Computed values

orthorhombic Ru₂Si (Pnma), cobalt incorporated on the ruthenium sublattice (site 2 of 2), 1 in 16 | DFT (PBEsol) | ΔE_sub: 0.0 eV
tetragonal SrPtZn (P4/nmm), neutral strontium-on-zinc antisite defect, 24-atom cell | r2SCAN meta-GGA | average outward relaxation of the first-neighbor shell around the defect: 0.225 Å | largest host-atom relaxation distance: 0.226 Å
monoclinic WCo₄Rh₄ (Cm) | HSE06 hybrid DFT | density of states within about 0.4 eV of the Fermi energy: 0.408 states/eV per atom | spin polarization around the Fermi energy: -33.70 % | highest spin magnetic moment among all atomic sites: 2.352 Bohr magnetons
tetragonal Ti₂VCN₂ (110) surface (I4/mmm), 8.3 Å film | HISS | density of states within about 0.2 eV of the Fermi energy: 0.306 states/eV per atom
monoclinic SrCuTaS₄ (P2₁/m), neutral vacant sulfur site (site 2 of 3), 28-atom cell | DFT (PBEsol) | theoretical max. energy gap near E_F: 1.719 eV | theoretical electronic gap between occupied and empty levels: 1.719 eV
tetragonal SnSe (110) surface (I4/mmm), 6.0 Å film | DFT (PBEsol) | ionisation energy: 4.2 eV [measured: SnSe (orthorhombic (GeS-type, Pnma)): ionisation energy 4.92 eV ((100) face, XPS secondary cut-off)]
orthorhombic In₂HfO₅ (001) surface (Cmcm), 10.7 Å film | HISS+SOC | ionisation energy: 7.5 eV
monoclinic Hf₃S₄SeTe (Cm), sheet, 1 layer | HSE06+D3 | ionisation energy: 5.5 eV